Calculated properties

When a (1 0 0)-oriented Rh3Ta2 surface [Fdd2] (9.4 Å film) is calculated with r²SCAN, the vacuum work function is 4.73 eV.
We ran HSE06 on Ti substituting for Al in chalcopyrite AgAlSe2 [I-42d] (1 in 10) (remark: doubtful) and found that its calculated largest gap near EF is 1.990 eV. In the lab, undoped AgAlSe2 (chalcopyrite, I-42d) shows a band gap of 2.55 eV.
We ran LDA on Pt3S8V [P-3m1] and found that its DOS within ~0.4 eV of EF is 0.279 states/eV per atom, its degree of spin polarisation around EF is 60.54 % and its maximum site-projected spin moment is 1.179 μ_B.
When TlKS [Pnma] is calculated with MN12-SX, the threshold energy for strong absorption (10 per micrometer) is 3.080 eV, the reflectance (589 nm) is 20.18 %, the n(589 nm) is 2.631, the extinction coefficient κ (λ = 589 nm) is 0.008, the n(193 nm) is 1.033 and the extinction coefficient κ (λ = 193 nm) is 1.697.
When Si-site As (As_Si) (site 2 of 5) in GeSi7 [Pmm2] (1 in 28) is calculated with r²SCAN, the lattice parameter a is 6.361 angstrom, the b-axis lattice constant is 7.704 angstrom, the unit-cell parameter c is 6.697 angstrom, the mean distance between the dopant and its 4 nearest neighbours is 2.432 angstrom and the relative variation of the volume per atom is 0.345 %.
When a neutral Sn interstitial in Sn6Ge9Si [Cm] (32-atom cell) is calculated with rMS-RPBEl, the DOS within ~0.4 eV of EF is 0.153 states/eV per atom.
We ran N12 on a (10-10)-oriented Al3Hf2Ir surface [P6_3/mmc] (9.0 Å film) (remark: doubtful: it includes the strain energy of another functional's geometry) and found that its γ_surf is 1.95 J m-2.
We ran r²SCAN on Co3Fe3Pt2 [Fmmm] (remark: doubtful: it relaxed to a cell whose proportions differ from the given one's by over 8%) and found that its volume per atom is 12.7 A^3/atom.
We ran HSE06 on Al substituting for Ge (site 2 of 7) in Sn3Ge7Si6 [Cm] (1 in 14) and found that its substitution energy is 0.47 eV.
We ran r2SCAN+rVV10 on Mg-site Cu (Cu_Mg) in MgSb2Sn [I-42d] (1 in 10) (remark: doubtful: it includes the strain energy of another functional's geometry) and found that its substitution energy is 1.39 eV.
We ran r2SCAN-L on AlLa [Cmcm] and found that its DOS within ~0.4 eV of EF is 0.680 states/eV per atom.
We ran HSE06 on chalcopyrite As2GeZn [I-42d] and found that its volume per atom is 22.7 A^3/atom. In the lab, it shows a volume of 22.40 Å³/atom (diffraction).
When a (10-10)-oriented Mg6Sr2Zn3 surface [P-62m] (22.1 Å film) is calculated with r2SCAN+D3(BJ)-ATM (remark: doubtful), the DOS within ~0.2 eV of EF is 0.571 states/eV per atom.
We ran GGA-PBEsol on Ga-site Ge (Ge_Ga) (14-fold site) in Ga3RuY [Pm-3m] (1 in 18) and found that its DOS within ~0.4 eV of EF is 0.394 states/eV per atom.
We ran r²SCAN on a (1 0 0)-oriented Cd2Hg3Te5 surface [Imm2] (6.9 Å film) and found that its calculated energy gap is 1.33 eV.
When a (1 1 0)-oriented HfZn5Zr4 surface [P4/mmm] (9.3 Å film) is calculated with MACE-MPA-0 (machine-learned potential), the γ_surf is 1.63 J m-2.
When a (001) surface slab of CmAs (about 12 Å thick, with Y for the outermost Cm) is calculated with r²SCAN, the DOS within ~0.2 eV of EF is 0.060 states/eV per atom, the degree of spin polarisation around EF is 68.94 % and the maximum site-projected spin moment is 6.561 μ_B.
We ran r²SCAN on a (11-20)-oriented Cu3Ni2Pt surface [P-6m2] (5.2 Å film) (remark: doubtful) and found that its net magnetization is 0.19 Bohr magnetons per atom.
When AlRu3Ti2 [P4/mmm] is calculated with HSE06, the calculated energy gap is 0.00 eV.
We ran rVV10 on a two-dimensional crystal of Bi5SbSe3Te6 [Cm] (2 layers) (remark: doubtful) and found that its conduction band minimum below the vacuum level is 5.07 eV.
We ran TM on Zn-site Ga (Ga_Zn) in F6PdZn [R-3] (1 in 4) (remark: doubtful: it includes the strain energy of another functional's geometry) and found that its substitution energy is -1.41 eV.
When Sc2Te3 [Fddd] is calculated with GGA-PBEsol, the volume per atom is 28.5 A^3/atom. In the lab, Sc2Te3 (Fddd) shows a volume of 29.41 Å³/atom (298 K, diffraction).
We ran SevenNet-0 (machine-learned potential) on Cl6FeK2Ni [C2] and found that its G_VRH is 2.89 GPa, its Young's modulus (Voigt–Reuss–Hill average) is 7.80 GPa, its max. Γ phonon freq. (computed cell) is 333.0 cm^-1, its Poisson's ratio (Hill) is 0.350, its isotropic aggregate VP is 2.319 km/s and its isotropic aggregate VS is 1.113 km/s.
We ran HSE06 on the (110) surface of TiRhCu [I4mm] (4.4 Å film) and found that its DOS within ~0.2 eV of EF is 0.648 states/eV per atom.
When NbSi6Ta3V6 [Amm2] is calculated with r2SCAN+SOC, the DOS within ~0.4 eV of EF is 0.610 states/eV per atom.
We ran HSE12s on a (0 1 0)-oriented Ba2O2RuSe2 surface [C2/m] (8.0 Å film) and found that its calculated energy gap is 0.96 eV.
When a (11-20)-oriented Co2Fe3Ni surface [P3m1] (3.7 Å film) is calculated with HSE06 (remark: not the ground state), the net magnetization is 2.31 Bohr magnetons per atom.
When a neutral As vacancy defect (v_As) (next to 4 Ga and 2 In) in As2Ga3In4Sb5 [P1] (28-atom cell, from the pure elements) is calculated with PET-OMAD-S (machine-learned potential), the E_f is 0.68 eV.
We ran GGA-PBEsol on a (0 0 1)-oriented Ag4CaP2 surface [P4_2/mnm] (10.2 Å film) and found that its vacuum work function is 4.46 eV.
We ran HSE06 on a (010) film of Ba2YS3 (about 13 Å thick (on the ordered crystal's own axes), with Se for the outermost S) and found that its DOS within ~0.2 eV of EF is 0.340 states/eV per atom.
We ran LDA on Pb5S2SeTe2 [Imm2] and found that its calculated largest gap near EF is 0.281 eV and its calculated highest occupied to lowest unoccupied eigenvalue gap is 0.281 eV.
We ran r²SCAN on a neutral Zn vacancy defect (v_Zn) (5-fold site) in CaSn2Zn2 [P4/nmm] (30-atom cell) and found that its DOS within ~0.4 eV of EF is 0.252 states/eV per atom.